Computed values

Ca2Cu3Mn3Tc8O24 in P-4m2 was studied in r2SCAN+U (remark: the magnetic order is undecided), where its maximum local magnetic moment equals 4.27 Bohr magnetons, its magnetisation μ0M equals 0.38 T, its absolute spin polarisation at the Fermi level equals 97 % and its E(lowest non-FM order) − E(FM) equals -163 meV per magnetic atom.
Within r2SCAN+rVV10, CuFe2GeC2O4F12 in P-1 (remark: the magnetic order is undecided) is found to have a magnetic moment of 0.05 μB/atom.
Within HSE06 hybrid DFT, GeO2 in Pnma is found to have a computed electronic band gap of 4.20 eV. Experiment gives GeO2 (rutile, P42/mnm) a band gap of 4.68 eV (10 K, optical absorption).
In2TaO5 in Pc was studied in r2SCAN meta-GGA, where its average volume per atom equals 13.7 Å^3/atom.
Within r2SCAN meta-GGA, ordered K0.5Li0.5Ge in I-42d is found to have a ΔHf of -0.25 eV atom⁻¹.
Within the learned potential PET-OMat, at its own relaxed structure and not DFT's, SrCe5Ni3 in Cmcm is found to have a MLIP-relaxed volume of 24.91 Å^3/atom, a formation energy from a machine learning potential at its own optimized geometries of -0.146 eV atom⁻¹ and a MLIP energy above competing phases (MLIP-relaxed structures) of 100 meV per atom.
Within r2SCAN+rVV10, Pd2Au2MoTe5 in Cmcm is found to have a ΔHf of -0.07 eV atom⁻¹.
The (001) surface of CO2 in P42/mnm was studied in r2SCAN meta-GGA, where its surface energy γ equals 0.06 J/m².
Within r2SCAN meta-GGA, LiCoN in Pnma is found to have a compression modulus of 68 GPa.
NbO(SeO3)F in R3 was studied in r2SCAN+rVV10, where its crystal density equals 3.36 g cm⁻³, its ΔE vs. competing phases equals 52 meV per atom and its cohesive energy per atom equals 5.16 eV atom⁻¹.
Within r2SCAN meta-GGA, TbTiVN4 in P21/c (remark: 4f levels left out) is found to have a computed electronic band gap of 1.94 eV.
NaZnAl2N3 in C2/m was studied in r2SCAN meta-GGA, where its magnetic moment equals 0.00 μB/atom.
TiNbN2 in R-3m was studied in r2SCAN meta-GGA, where its compression modulus equals 311 GPa.
The (10-10) surface of NbMn2 in P63/mmc was studied in r2SCAN meta-GGA, where its surface energy γ equals 2.24 J/m².
TiVZn6 in Fm-3m was studied in r2SCAN meta-GGA, where its maximum local magnetic moment equals 1.81 Bohr magnetons, its magnetisation μ0M equals 0.00 T, its absolute spin polarisation at the Fermi level equals 0.00 % and its E(lowest non-FM order) − E(FM) equals -89 meV per magnetic atom.
Within r2SCAN meta-GGA, a K2GeH6(211) slab in Fm-3m is found to have a surface energy γ of 0.10 J/m².
Within r2SCAN meta-GGA, V2W2O9 in R-3c is found to have a compression modulus of 202 GPa.
Within r2SCAN meta-GGA, Na4Sr4Ti3GeRu4O24 in P-43m is found to have a magnetic moment of 0.00 μB/atom.
Co3Cu5 in Pmmm (bands: pbesol) was studied in PBEsol+Gutzwiller, where its Gutzwiller mass enhancement m*/m equals 1.28, its Sommerfeld coefficient γ per formula unit in the Gutzwiller approximation equals 38.5 mJ/(mol K²) and its √⟨m_z²⟩ on the most magnetic site (DFT+Gutzwiller) equals 1.52 Bohr magnetons.
A (111) slab of sulfur (S) in Pa-3 was studied in r2SCAN+D4, where its VBM depth below vacuum equals 6.08 eV.
Fe3Si4O12 in P1 was studied in r2SCAN+U+rVV10, where its computed Eg^dir equals 1.32 eV.
NiGe3 in Pnma was studied in r2SCAN meta-GGA, where its ΔHf equals 0.12 eV atom⁻¹.
Within r2SCAN meta-GGA, Co2Zr2TaN5 in P1 is found to have a ΔHf of -1.04 eV atom⁻¹.
La2GaP3 in Pnma was studied in the learned potential PET-MAD, at its own relaxed structure and not DFT's, where its MLIP-relaxed volume equals 23.68 Å^3/atom, its formation energy from a machine learning potential at its own optimized geometries equals -1.317 eV atom⁻¹ and its MLIP energy above competing phases (MLIP-relaxed structures) equals 67 meV per atom.
a Cu2ZnFeAl3Te8(001) slab in P-42_1m was studied in r2SCAN+rVV10 (remark: may be polar), where its surface energy γ equals 0.42 J/m².
NiAlAsSe in P3m1 was studied in r2SCAN+rVV10, where its ΔHf equals -0.58 eV atom⁻¹.
Y2Ti2Si3 in C2/c was studied in r2SCAN meta-GGA, where its magnetic moment equals 0.25 μB/atom.
Within r2SCAN+rVV10, In2TeSe5 in P1 is found to have a crystal density of 5.43 g cm⁻³ and a cohesive energy per atom of 3.06 eV atom⁻¹.
Within r2SCAN meta-GGA, cobalt digermanide (CoGe2) in Cmce is found to have a ΔHf of -0.01 eV atom⁻¹.
Within PET-MAD, in a cluster expansion on structures that the potential relaxed and DFT didn't, AgHg2InTe4 in P-42m (pair: Ag Hg) is found to have a disordering temperature from a cluster expansion fitted to a machine-learning potential of 160 K, a complete disordering temperature (MLIP-based cluster expansion) of 170 K, a cluster-expansion antisite content at 1000 K based on a machine-learning force field of 66.7 % and an ordering energy from an MLIP-based cluster expansion of 7 meV per atom.
Within r2SCAN meta-GGA, ZnAl2Si2 in P3 is found to have a crystal density of 3.33 g cm⁻³, a ΔE vs. competing phases of 72 meV per atom, a cohesive energy per atom of 3.53 eV atom⁻¹ and a Fermi-level density of states of 0.23 per eV per atom.
Li5Cd4In2VS12 in P-4 was studied in r2SCAN meta-GGA, where its computed electronic band gap equals 0.94 eV.